Simulation summary

Task: estimate the DFT (LDA) result for Ag8GeS6 (Pna21) (remark: it relaxed far from the starting structure).
Answer: average volume per atom 18.4 Å^3/atom
Measurements on it find a volume of 19.99 Å³/atom (diffraction).

Task: estimate the revPBE+D3 result for Zr2Ag (I4/mmm).
Answer: average volume per atom 20.2 Å^3/atom
Measurements on it find a volume of 21.08 Å³/atom (diffraction).